First-principles data

## Ba24Zr3RuO31S (space group Pmm2)
r2SCAN results
remark: the magnetic order is undecided
magnetization M: 0.03 Bohr magnetons per atom

## LiBaPdAlS4 (space group I-4)
QSGW with the vertex results
quasiparticle band gap from QSGW including vertex corrections: 1.90 eV
smallest direct gap in vertex-corrected quasiparticle self-consistent GW: 1.90 eV

## Ca3CdSe4 (space group Pm-3m)
r²SCAN+rVV10 results
ΔHf: -1.90 eV atom⁻¹

## Cu3VTe2Se2 (space group Cmm2)
r²SCAN+rVV10 results
ΔHf: -0.41 eV atom⁻¹

## calcium orthoplumbate (space group Pbam)
HSE06 results
average volume per atom: 13.8 Å^3/atom
expt.: volume = 13.73 Å³/atom (diffraction)

## Mg2HgAs2 (space group Ibca), (010)-oriented surface
r2SCAN results
remark: perhaps lowered by a distortion
γ_surf: 0.53 J m⁻²

## Ca3Ru4Si4 (space group I4/mmm)
r2SCAN results
average volume per atom: 18.5 Å^3/atom

## B3S3Cl3 (space group P63/m)
HSE06 results
calculated band gap: 4.75 eV

## D022 TaPt3 (space group I4/mmm), (001) surface
r2SCAN results
γ_surf: 2.08 J m⁻²

## HoCuO2 (space group R-3m)
DD-r²SCANH results
remark: 4f levels left out
calculated band gap: 4.53 eV

## CsAs2S3 (space group Pmmn)
r2SCAN results
crystallographic density Dx: 3.18 g cm⁻³
E_hull (compound itself excluded from the hull): -2 meV/atom
atomization energy per atom: 3.14 eV atom⁻¹

## KTb2I7 (space group C2/m), (11-1) surface, against: Si
band alignment (HSE06, as a correction to r²SCAN+rVV10) results
remark: about 0.8 eV more on a face of like energy; 4f levels left out
HSE06 conduction band offset at the most stable surface relative to Si: 1.12 eV

## KLiTa2W16Se6S30 (space group P-3m1)
r²SCAN+rVV10 results
average volume per atom: 20.5 Å^3/atom

## Zr4ON3 (space group Pm-3m)
r2SCAN results
bulk elastic modulus: 254 GPa

## Sb23O30F3 (space group Cm)
r²SCAN+rVV10 results
magnetization M: 0.00 Bohr magnetons per atom

## CdInAlGeP4 (space group I-4), point defect Si(Al)
the study of a defect (r²SCAN, against HSE06's band edges, with one trapped carrier's self-interaction removed) results
mid-gap defect formation energy in the most favourable chemical-potential limit: 0.35 eV

## LaRhPdSi2 (space group I-4m2)
r2SCAN results
bulk elastic modulus: 127 GPa

## Pt2ZnAl2Si (space group I-42d)
PBEsol results
average volume per atom: 16.6 Å^3/atom

## Th3SbN3 (space group P42/mnm)
r2SCAN results
average volume per atom: 21.8 Å^3/atom

## NaSrGaTeO6 (space group I-4)
r2SCAN results
crystallographic density Dx: 5.83 g cm⁻³
E_hull (compound itself excluded from the hull): 50 meV/atom
atomization energy per atom: 4.47 eV atom⁻¹

## Ba2MgSe3 (space group Pnma), (001)-oriented surface
r²SCAN+rVV10 results
remark: from the mean of two faces 0.9 eV apart; about 0.6 eV less on a face of like energy
E_vac − E_VBM (semilocal DFT): 4.92 eV
electron affinity χ from a semilocal functional: 2.53 eV

## ScHfN2 (space group P4/nmm), (001)-oriented surface, sites: 1
RPA, on RPBE's structures results
adsorption energy ΔE_ads of H at the random-phase approximation (RPA) level: -0.31 eV

## B5AsP4 (space group I-4m2)
r²SCAN+rVV10 results
bulk elastic modulus: 166 GPa

## InTe (space group P63/mmc)
r2SCAN results
bulk elastic modulus: 16 GPa
expt.: InTe (I4/mcm): bulk modulus = 28.7 GPa (high-pressure diffraction)